Computed values

Task: estimate the r2SCANh result for NaCl-type lanthanum monophosphide (geometry optimized with r2SCAN).
Answer: calculated Eg 0.40 eV

Q: What does PBE+D3 give for RbBa2P5O15 in Pc, No. 7?
A: The calculated Eg is 5.32 eV.

Task: estimate the mTASK result for ilmenite NaBiO3 in R-3 (on the r2SCAN structure).
Answer: calculated Eg 2.56 eV
In experiments on it, the band gap is 2.62 eV.

Q: What does HSE06+D3 give for gadolinium(III) oxide (Gd2O3) in Ia-3, No. 206?
A: The calculated Eg is 5.23 eV.
Experimentally, it has a band gap of 5.4 eV (cubic).

Task: estimate the LDA result for Ag7PbP3S12 in P21/c.
Answer: calculated Eg 1.44 eV
Experimentally, Ag7PbP3S12 (monoclinic) has a band gap of 2.09 eV.

Task: estimate the HSEsol result for tetragonal CsPb2Br5 in I4/mcm.
Answer: calculated Eg 3.81 eV
Experiment gives CsPb2Br5 (I4/mcm) an optical gap of 3.26 eV (tetragonal, powder, UV-visible absorption spectroscopy).

Q: What does LC-ωPBE give for defect chalcopyrite zinc indium telluride (after r2SCAN+rVV10 structural relaxation)?
A: The calculated Eg is 5.98 eV.
When it is measured, the band gap is 1.4 eV (roughly, a direct gap, at an unstated temperature, by optical absorption).

Task: estimate the r2SCAN0 result for chalcopyrite zinc tin diphosphide.
Answer: calculated Eg 2.65 eV
When it is measured, the band gap is 1.66 eV.

Task: estimate the HSE06+D3 result for ytterbium vanadate (YbVO4) in I41/amd, No. 141.
Answer: calculated Eg 4.62 eV
When it is measured, the band gap is 3.79 eV (optical absorption).

Q: What does DD-r2SCANH with spin-orbit coupling give for sodium indate (NaInO2) in R-3m, No. 166 (geometry optimized with r2SCAN)?
A: The calculated Eg is 4.94 eV.
Measurements on it find a band gap of 3.9 eV (powder).

Q: What does r2SCANh give for scheelite-type strontium molybdate(VI) (geometry optimized with r2SCAN)?
A: The calculated Eg is 5.01 eV.

Q: What does CAM-B3LYP give for thallium tetrathiophosphate (Tl3PS4) in Pnma, No. 62 (after r2SCAN+rVV10 structural relaxation)?
A: The calculated Eg is 5.24 eV.
In experiments on it, the band gap is 2.0 eV (from S K emission and absorption edges, error 0.2 eV, X-ray emission and absorption).